La2Ni3 (Cmce): calculated and measured properties

Volume
- lab: 19.68 Å³/atom (diffraction)
- calculated, r2SCAN+rVV10: 18.64 Å³/atom
- calculated, MACE-MPA-0 (machine-learned potential): 19.39 Å³/atom
- calculated, PBEsol: 18.28 Å³/atom
- calculated, r2SCAN: 18.95 Å³/atom
- calculated, LDA: 17.9 Å³/atom
- calculated, PET-OMat-S (machine-learned potential): 19.22 Å³/atom